Zr3C2 (R-3c) / DFT (PBEsol) / energy of formation -0.70 eV/atom
CaOBr (C2/m) / MACE-MPA-0+D3(BJ) (machine-learned potential) / lowest optical phonon at the zone centre (negative if imaginary) 62.29 cm⁻¹
GeSi5C6 (C222) / DFT-LDA / volume 10.4 Å³/atom
Ti2InAlC (titanium indium aluminum carbide) (P4/mmm) / DFT (PBEsol) / bulk modulus 146 GPa
Ba2Zn2AsSbF2 (P4mm), ε_[100] = -1%, uniaxial / r2SCAN meta-GGA / volume 22.7 Å³/atom
RbLiO6 (rubidium lithium oxide) (C2/m) / r2SCAN meta-GGA / density of states within about 0.2 eV of the Fermi level 1.397 states/eV per atom
Y2CoCuC (yttrium cobalt copper carbide) (P4/mmm), lattice parameters set to Y2CoPdC values / optB88-vdW / net moment 0.00 μB/atom
CdSnF6 (cadmium tin fluoride) (Fm-3m) / DFT (PBEsol) / energy of formation -2.37 eV/atom
Zn2P2O7 (C2/c) / HSE06 hybrid DFT / computed band gap 5.96 eV
Zn6S3Se2Te (P3m1), +1.5% biaxial strain in the (0001) plane, other dimensions held / HSE06 hybrid DFT / mean distance to the nearest neighbour 2.423 Å / shortest distance from Zn to its first shell of neighbours 2.367 Å / longest distance from Zn to its first shell of neighbours 2.676 Å
Hg2Zn2Se3Te (R3m) / HSE06 hybrid DFT / volume 27.8 Å³/atom
La-Ti-Co-Ir compound La2Ti4Co3Ir (Amm2) / r2SCAN meta-GGA / volume 18.2 Å³/atom
ZrTiSnTe6 (zirconium titanium tin telluride) (P3m1) / DFT-LDA / energy of formation -0.57 eV/atom
B27 TiSi, biaxially strained by +1% in the (001) plane / SevenNet-l3i5 (machine-learned potential) (remark: without LO-TO splitting) / top optical phonon 426 cm-1
AuGeBi (P3m1) / DFT (PBEsol) / lowest optical phonon at the zone centre (negative if imaginary) 75.72 cm⁻¹
BeSe (beryllium selenide) (P42/mnm), uniaxial strain ∥ [001]: +2%, transverse dimensions constant / PET-MAD-S 1.6 (machine-learned potential) / lowest optical phonon at the zone centre (negative if imaginary) 51.48 cm⁻¹
AgSbTe (C2/m) / r2SCAN meta-GGA / lattice constant a 8.034 Å / lattice constant b 4.599 Å / lattice constant c 9.426 Å / density 6.813 g/cm³ / mean distance to the nearest neighbour 2.801 Å / β of the conventional cell 90.56 °
YCo2P2 (yttrium cobalt phosphide) (I4/mmm), biaxially strained by -0.8% in the (100) plane / DFT (PBEsol) / volume 13.2 Å³/atom
MoP (P-6m2), +1% biaxial strain in the (0001) plane / HSE06 hybrid DFT / computed band gap 0.00 eV; vs lab value: unstrained MoP (P-6m2): band gap = 0 eV (a metal, no gap)
Zn2HgS3 (zinc mercury sulfide) (I212121) / r2SCAN meta-GGA / density 6.094 g/cm³ / mean distance to the nearest neighbour 2.410 Å / lattice constant a 3.932 Å / lattice constant b 6.621 Å / lattice constant c 17.90 Å / mean distance from the S site to its 4 nearest neighbours 2.454 Å
Sn6PbSi3 (tin lead silicide) (R3m), lattice parameters set to Sn6GeSi3 values / HSE06 hybrid DFT / computed band gap 0.00 eV
Pd-Cu-Ga compound PdCuGa2 (Fm-3m) / DFT (PBEsol) / computed band gap 0.00 eV
Cs-Na-Mg-Bi compound CsNaMg2Bi2 (P4mm) / HSE06 hybrid DFT / computed smallest direct gap 0.771 eV
FeGa2Si (iron gallium silicide) (P63/mmc) / DFT-LDA / volume 13.1 Å³/atom
RbKS (rubidium potassium sulfide) (P4/nmm) / DFT (PBEsol) / bulk modulus 18 GPa
CsH2N (Cm), biaxially strained by -1% in the (100) plane / r2SCAN meta-GGA / lowest optical phonon at the zone centre (negative if imaginary) 77.52 cm⁻¹ / mean electronic relative permittivity 2.684 / long-wavelength refractive index (mean over directions) 1.638
OsRuP4 (osmium ruthenium phosphide) (P2/m), lattice parameters set to OsRuAs4 values / DFT (PBEsol) (remark: doubtful) / static permittivity 39.0
AuMg3Zn2 (Amm2) / DFT (PBEsol) / lowest optical phonon at the zone centre (negative if imaginary) 75.25 cm⁻¹
BaCaZnTe3 (barium calcium zinc telluride) (Cmcm), applied [001]–[100] shear of +2.25% / TM / computed band gap 1.39 eV
Cd2Zn3Se4Te (Imm2) / DFT (PBEsol) / volume 25.6 Å³/atom
Mg-Ir-Ag-Sn compound Mg4IrAgSn2 (P-6m2) / HISS / density of states within about 0.2 eV of the Fermi level 0.181 states/eV per atom
LaNdIn2O2 (lanthanum neodymium indium oxide) (Imma) / DFT (PBEsol) / volume 22.4 Å³/atom